Simulation summary

With TASK, we obtain for Ca2 Mg1 Se3 [Immm] a calculated Eg^dir of 4.255 eV. With HSE06 hybrid DFT, we obtain for Al2 As1 P1 [R3m] a calculated Eg^dir of 3.016 eV. With r2SCAN50, we obtain for CaIrO3-type MgGeO3 (+2.25% uniaxial strain parallel to [010]) a calculated Eg^dir of 8.211 eV. In the lab, unstrained MgGeO3 (Pbca) shows an optical gap of 5.68 eV (polycrystal, 295 K, diffuse reflectance). Calculations on As1 Be1 Ca1 H1 [P3m1] (with the lattice vectors of SrBeAsH) with DSH yield a calculated Eg^dir of 3.268 eV. With r2SCAN+SOC, we obtain for Mo3 S6 Te2 W1 [P3m1] ((0001) biaxial strain, ε = +2.4%) (remark: doubtful: the gap is so narrow that the bands may be crossed or inverted) a calculated Eg^dir of 0.895 eV. With HSE06 hybrid DFT, we obtain for Br6 K3 Lu1 [C2/m] (with the lattice vectors of K3LaBr6) a calculated Eg^dir of 5.411 eV. With HSE06 hybrid DFT, we obtain for S1 Se5 Sn3 [P3m1] a calculated Eg^dir of 1.274 eV. In the lab, S1 Se5 Sn3 (alloy, P-3m1) shows an optical gap of 1.41 eV (300 K, piezoreflectance). With HSE06 hybrid DFT, we obtain for O2 S3 Sb2 Sr2 [C2/m] a calculated Eg^dir of 1.752 eV. As measured, O2 S3 Sb2 Sr2 (P21/c) has a band gap of 2.44 eV (powder, diffuse reflectance). Calculations on Ba2BeN2 [I4/mmm] (-0.75% uniaxial strain along [100]) with HSE06 hybrid DFT yield a calculated Eg^dir of 1.615 eV. Calculations on Mg2CuGaSe4 [I-42m] (+0.8% uniaxial strain along [110]) with HISS+SOC yield a calculated Eg^dir of 2.602 eV. Calculations on SrSeO4 [I41/amd] with evGW@r2SCAN yield a calculated Eg^dir of 8.101 eV. With HSE06 hybrid DFT, we obtain for Ga1 Pt2 Sb1 Zr2 [I-42d] a calculated Eg^dir of 1.413 eV. With M08-HX, we obtain for Al1 Cd1 Sb1 Te1 [R3m] a calculated Eg^dir of 4.047 eV. With DFT-LDA, we obtain for O2 Pt1 [P63mc] a calculated Eg^dir of 1.825 eV. With HSE06 hybrid DFT, we obtain for Cs1 F6 Li1 Zn1 [P312] (shear strain of +4.5% between the [11-20] and [1-100] directions) (remark: doubtful) a calculated Eg^dir of 0.477 eV. With DFT (PBEsol), we obtain for Br1 Cl2 H1 Rb4 [P2/m] a calculated Eg^dir of 3.659 eV. With r2SCAN meta-GGA, we obtain for Bi2 O6 Pb1 Sn1 [R3] a calculated Eg^dir of 2.749 eV. Calculations on Be3 Se4 Zn1 [P-43m] (P = 12 GPa) with HSE06 hybrid DFT yield a calculated Eg^dir of 3.316 eV. With TASK, we obtain for O8 Si3 Ti1 [Cmmm] a calculated Eg^dir of 2.721 eV. With r2SCAN meta-GGA, we obtain for Cu1 La1 S2 [P3m1] (shear strain of +1.5% between the [0001] and [1-100] directions) a calculated Eg^dir of 2.182 eV. Calculations on Al5 As1 P1 Sb3 [Imm2] (P = 3 GPa) with HSE06 hybrid DFT yield a calculated Eg^dir of 1.496 eV. With optPBE-vdW, we obtain for Au6 Fr2 S1 Se3 [Cm] a calculated Eg^dir of 2.229 eV. Calculations on C4 Si3 Ti1 [Amm2] with HSE06 hybrid DFT yield a calculated Eg^dir of 2.587 eV. With SCAN0, we obtain for H1 Na1 S1 [I4/m] a calculated Eg^dir of 5.051 eV.